Calculated properties

NbNCl in Pmmn, no. 59 was studied in r2SCAN+rVV10, where its magnetic moment equals 0.00 Bohr magnetons per atom.
magnesium metaphosphate in C222, no. 21 was studied in HSE06, where its magnetic moment equals 0.00 Bohr magnetons per atom.
Within r2SCAN, ZrMnP in P-62m, no. 189 is found to have a magnetic moment of 0.00 Bohr magnetons per atom. Experimentally, ZrMnP (orthorhombic TiNiSi-type, Pnma) has a saturation moment per atom of 0.6 μB (2 K, magnetometry).
LiMn2Zn2P3 in Imm2, no. 44 was studied in r2SCAN+rVV10, where its magnetic moment equals 0.00 Bohr magnetons per atom.
Cs3NbO4 in Imm2 was studied in r2SCAN+rVV10, where its magnetic moment equals 0.00 Bohr magnetons per atom.
CoMnFeRuO6 in R3, no. 146 was studied in r2SCAN+U, where its magnetic moment equals 0.00 Bohr magnetons per atom.
Na3MgNbO5 in C2/m, no. 12 was studied in r2SCAN, where its magnetic moment equals 0.00 Bohr magnetons per atom.
LaRh4Si4 in I422 was studied in r2SCAN, where its magnetic moment equals 0.00 Bohr magnetons per atom.
Mg2TiGeO6 in R3, no. 146 was studied in r2SCANh, where its magnetic moment equals 0.00 Bohr magnetons per atom.
Within r2SCAN, Cu2HgI4 in I-4 is found to have a magnetic moment of 0.00 Bohr magnetons per atom.
Within PBEsol, Ba2VO3F3 in Cm, no. 8 is found to have a magnetic moment of 0.00 Bohr magnetons per atom.
Cs2AgGdCl6 in Fm-3m, no. 225 was studied in r2SCAN, where its magnetic moment equals 0.70 Bohr magnetons per atom.
NaTi2VO6 in Cmcm, no. 63 was studied in r2SCAN+rVV10, where its magnetic moment equals 0.00 Bohr magnetons per atom.
TaV2Al3B3 in Cmcm was studied in PBE, where its magnetic moment equals 0.00 Bohr magnetons per atom.
La6Co13Sb in I4/mcm, no. 140 was studied in r2SCAN, where its magnetic moment equals 1.02 Bohr magnetons per atom.
Within r2SCAN, Li2Be9H20 in I-4, no. 82 is found to have a magnetic moment of 0.00 Bohr magnetons per atom.
CsFeCl4 in I41/a was studied in PBE, where its magnetic moment equals 0.00 Bohr magnetons per atom.
BaCu2S2 in Pnma was studied in PBE, where its magnetic moment equals 0.00 Bohr magnetons per atom.
Within HSE06+D3, NaCu3Te2 in R-3m, no. 166 is found to have a magnetic moment of 0.00 Bohr magnetons per atom.
Within PBE, PrPtIn in Pnma, no. 62 (remark: 4f moments left out) is found to have a magnetic moment of 0.00 Bohr magnetons per atom.
K2TlCl3 in Cmmm, no. 65 was studied in PBE0, where its magnetic moment equals 0.00 Bohr magnetons per atom.
Th2IrI2 in R-3m, no. 166 was studied in r2SCAN+rVV10, where its magnetic moment equals 0.00 Bohr magnetons per atom.
Within r2SCAN+U, lithium stannate in C2/c, no. 15 is found to have a magnetic moment of 0.00 Bohr magnetons per atom.
Within r2SCAN, Ba2LaNbO6 in Fm-3m, no. 225 is found to have a magnetic moment of 0.00 Bohr magnetons per atom.
Ni2ZnSe in I4/mmm, no. 139 was studied in r2SCAN, where its magnetic moment equals 0.00 Bohr magnetons per atom.
lead selenide in P4/nmm, no. 129 was studied in r2SCAN+rVV10, where its magnetic moment equals 0.00 Bohr magnetons per atom.
Within PBE, GdZn in Pm-3m is found to have a magnetic moment of 3.74 Bohr magnetons per atom. Experimentally, it has a saturation moment per atom of 3.35 μB (CsCl type).
Sc3B5C in P-62m, no. 189 was studied in r2SCAN+rVV10, where its magnetic moment equals 0.00 Bohr magnetons per atom.
Within r2SCAN+rVV10, LiGeP in P63mc, no. 186 is found to have a magnetic moment of 0.00 Bohr magnetons per atom.
L10 iron palladium in P4/mmm, no. 123 was studied in PBE, where its magnetic moment equals 1.65 Bohr magnetons per atom. Experimentally, Fe0.5Pd0.5 (alloy, Fm-3m) has a saturation moment per atom of 1.604 μB.
Within r2SCAN, CsHgIrF6 in Imma, no. 74 is found to have a magnetic moment of 0.00 Bohr magnetons per atom.
eta-manganese(II) nitride was studied in r2SCAN+rVV10, where its magnetic moment equals 0.00 Bohr magnetons per atom.